formula & space group & system & functional & remark & calculated band gap Eg [eV] & measured \\
\hline
ordered Sn0.5Ge0.5Se0.5Te0.5 & R3m & - & DFT-PBEsol & - & 0.23 & - \\
ordered Zr0.5Ti0.5Si2 & Amm2 & superlattice, 1/1 stacking & DFT-PBEsol & - & 0.00 & - \\
RhPt2AlGa & Cmmm & superlattice, 1/1 stacking & DFT-HSE06 & - & 0.00 & - \\
BaPdAgBi2 & P4/nmm & - & DFT-r2SCAN & - & 0.00 & - \\
CsLuTe2 & R-3m & - & HSE12s & - & 2.01 & - \\
Zr2TaAu & P4/mmm & - & TPSS & - & 0.00 & - \\
PtSiGe & P4/nmm & superlattice, 1/1 stacking & SCAN & - & 0.00 & - \\
ordered SnSe0.5S0.5 & P-1 & superlattice, 4/4 stacking & evGW0@r2SCAN & - & 0.65 & - \\
ZrVPt4Ga2 & P-3m1 & superlattice, 2/2 stacking & DFT (LDA) & - & 0.00 & - \\
Ca2LuGeN & P4/mmm & - & DFT-HSE06 & - & 0.00 & - \\
Al2AsP & P-6m2 & 3 + 3 superlattice & DFT-HSE06 & - & 0.00 & - \\
AlB2-type YB2 & P6/mmm & - & optB88-vdW & - & 0.00 & band gap 0 eV (metallic, no gap) \\
HfTiCSi & Pm & - & DFT-r2SCAN & - & 0.00 & - \\
Mo4Rh2CoNi & Pmm2 & superlattice, 1/1 stacking & rSCAN & - & 0.00 & - \\
CaMgLa2Ga8 & P-4m2 & superlattice, 2/2 stacking & TM & - & 0.00 & - \\
CsGdS2 & R-3m & - & DFT-r2SCAN & - & 2.18 & - \\
ScSb & P6_3/mmc & - & vdW-DF-cx & - & 0.00 & - \\
TaSi2 & Pnma & - & LAK & - & 0.00 & TaSi2 (P6222): band gap 0 eV (a metal, no gap) \\
Cu3Ag3Sn2 & Pmm2 & 1 + 1 superlattice & DFT-HSE06 & - & 0.00 & - \\
In8BiSb & P-3m1 & superlattice, 1/1 stacking & DFT-HSE06 & - & 0.00 & - \\
GeSb2Se4 & - & two-dimensional crystal, 2L, θ = 0°, Se aligned over a deeper Se atom & MS2 & - & 0.00 & - \\
NiPtSi & P4/nmm & - & N12-SX & - & 0.00 & NiPtSi (P-62m): band gap 0 eV (metallic, no gap) \\
SrCaAg2P2 & P-3m1 & - & TASK & - & 0.96 & - \\
ordered Ga0.5In0.5P0.25As0.75 & Pmm2 & - & TASK & - & 1.06 & - \\
ordered Ba2SbAs0.5P0.5Sn & Pm & superlattice, 1/1 stacking & DFT (LDA) & - & 0.00 & - \\
TaCoMo & Imma & superlattice, 1/1 stacking & DFT-HSE06 & - & 0.00 & - \\
MgCoPtIn & P4/mmm & superlattice, 1/1 stacking & DFT (LDA) & - & 0.00 & - \\
MnFeCo6Ga4 & Cmmm & superlattice, 1/1 stacking & PBEsol+DMFT & - & 0.00 & - \\
PdPt2NiSiGe & P3m1 & superlattice, 3/3 stacking & DFT-PBEsol & - & 0.00 & - \\
LiTlCl4 & C2/m & - & DFT-PBEsol & - & 1.83 & - \\
KGdSeS & P2/m & - & LC-ωPBE & - & 7.22 & - \\
MnPtNi2 & I-4m2 & - & DFT (LDA) & not the ground state & 0.00 & - \\